First-principles data

## Bi<sub>2</sub>Pt<sub>4</sub>CaBaSb<sub>2</sub> (Pm), 1 + 1 superlattice
PBEsol results
formation enthalpy: -0.68 eV per atom

## Sc4Ir2CoNi (R-3m), 1 + 1 superlattice
MACE-MPA-0 (machine-learned potential) results
formation enthalpy: -0.75 eV per atom

## TiHfSe<sub>3</sub> (P2<sub>1</sub>/m)
SevenNet-l3i5 (machine-learned potential) results
formation enthalpy: -1.24 eV per atom

## IrIn2Sn2 (Aea2), 1 + 1 superlattice
r2SCAN results
remark: doubtful
formation enthalpy: -0.17 eV per atom

## Ni<sub>3</sub>Ir<sub>3</sub>Zr<sub>2</sub> (Pmmm)
PBEsol results
formation enthalpy: -0.59 eV per atom

## HgCdS<sub>2</sub> (R3m)
r2SCAN results
remark: doubtful
formation enthalpy: -0.49 eV per atom

## Sr3Pb3N2Bi2 (P-3m1), 2 + 2 superlattice
r2SCAN results
formation enthalpy: -0.46 eV per atom

## V<sub>2</sub>HfAs (Cmcm)
PET-MAD-S 1.6 (machine-learned potential) results
formation enthalpy: -0.55 eV per atom

## WIr5 (Cmmm)
LDA results
remark: doubtful: it includes the strain energy of another functional's geometry
formation enthalpy: -0.23 eV per atom

## Ag<sub>2</sub>PdCdY<sub>4</sub> (P4/nmm), 2 + 2 superlattice
optB88-vdW results
remark: doubtful: it includes the strain energy of another functional's geometry
formation enthalpy: -0.52 eV per atom

## Al<sub>3</sub>Pt<sub>2</sub> (P-3m1)
MACE-MPA-0 (machine-learned potential) results
formation enthalpy: -0.99 eV per atom
measured: formation enthalpy = -475 kJ/mol (quoted from the de Boer and Pretorius compilations)

## Pd2B (I4/mcm)
MACE-MPA-0 (machine-learned potential) results
formation enthalpy: -0.08 eV per atom